First-principles data

Ba2Ca3Gd2Te8 (P2, monoclinic)
functional: r²SCAN+rVV10
volume: 36.1 A^3/atom

SrLu2Te4 (C2/m, monoclinic)
functional: r²SCAN+rVV10
volume: 35.0 A^3/atom

Fe(OH)3 (Cc)
functional: r²SCAN+U+rVV10
volume: 7.4 A^3/atom

MoTcCl7 (P2_1/c, monoclinic)
functional: r²SCAN+U+rVV10
volume: 24.0 A^3/atom

Rh5Ga2Si (Pbam, orthorhombic)
functional: r2SCAN meta-GGA
volume: 13.4 A^3/atom

NiAs-type BaO (P63/mmc)
functional: HSE06 hybrid DFT
volume: 20.4 A^3/atom

K2TcOF4 (P4/mmm, tetragonal)
functional: HSE06 hybrid DFT
volume: 17.6 A^3/atom

RbFe2SbO5 (P2/c, monoclinic)
functional: r²SCAN+U
volume: 15.5 A^3/atom

MgSn2F6 (Pmn2_1, orthorhombic)
functional: r2SCAN meta-GGA
volume: 15.4 A^3/atom

TlSe-type KInS2
functional: DFT (PBE)
volume: 26.8 A^3/atom
expt.: KInS2 (C2/c): volume = 27.91 Å³/atom (diffraction)

W8AlGe (R-3m, rhombohedral)
functional: DFT (PBE)
volume: 15.8 A^3/atom

Tl4V2O7 (thallium pyrovanadate) (P-3m1, trigonal)
functional: DFT (PBE)
volume: 19.5 A^3/atom
expt.: volume = 18.17 Å³/atom (293 K, diffraction)

SmSI (Pmmn, orthorhombic)
functional: DFT (PBE)
volume: 41.0 A^3/atom
expt.: SmSI (R-3m): volume = 32.42 Å³/atom (diffraction)

Cd2MnTiO6 (R3, rhombohedral)
functional: DFT (PBE)
volume: 11.9 A^3/atom

Y2SbO2 (I4/mmm, tetragonal)
functional: r2SCAN meta-GGA
volume: 19.6 A^3/atom

Hf7Ti3O20 (P2/c)
functional: HSE06 hybrid DFT
volume: 11.5 A^3/atom

NaCo4S4 (I4/m, tetragonal)
functional: r2SCAN meta-GGA
volume: 17.8 A^3/atom

Ba2FeAlO6 (P63mc)
functional: r²SCAN+U
volume: 12.6 A^3/atom

CsBaPtAu (F-43m)
functional: r2SCAN meta-GGA
volume: 31.6 A^3/atom

SrLaReC2 (Pnma, orthorhombic)
functional: DFT (PBE)
volume: 19.9 A^3/atom

double perovskite Ba2MgWO6 (Fm-3m)
functional: r2SCAN meta-GGA
volume: 13.3 A^3/atom
expt.: volume = 13.32 Å³/atom (diffraction)

BaFe4S7 (Cm)
functional: r2SCAN meta-GGA
volume: 22.4 A^3/atom

Pb2WO5 (C2/c, monoclinic)
functional: r2SCAN meta-GGA
volume: 14.7 A^3/atom

Sr4Cu3ScO8 (P4/mnc, tetragonal)
functional: r2SCAN meta-GGA
volume: 14.4 A^3/atom

Cs2MgI2Cl4 (P4/mmm, tetragonal)
functional: r²SCAN+rVV10
volume: 38.0 A^3/atom

MnCoRhGa (F-43m, cubic)
functional: r2SCAN meta-GGA
volume: 12.8 A^3/atom

KRu2P2 (I4/mmm)
functional: r2SCAN meta-GGA
volume: 20.2 A^3/atom

YPt2Tl (P63/mmc)
functional: r2SCAN meta-GGA
volume: 20.7 A^3/atom

BaMn2UO6 (Fm-3m)
functional: r²SCAN+U
volume: 18.1 A^3/atom

Sr3Ag2Zn4Ga6 (I4/mmm, tetragonal)
functional: r2SCAN meta-GGA
volume: 20.7 A^3/atom

KSnO2F (P4/mmm, tetragonal)
functional: r2SCAN meta-GGA
volume: 13.8 A^3/atom

K2PbO3 (potassium plumbate) (Cmc2_1, orthorhombic)
functional: r2SCAN meta-GGA
volume: 18.5 A^3/atom
expt.: K2PbO3 (P63/mcm): volume = 15.87 Å³/atom (diffraction)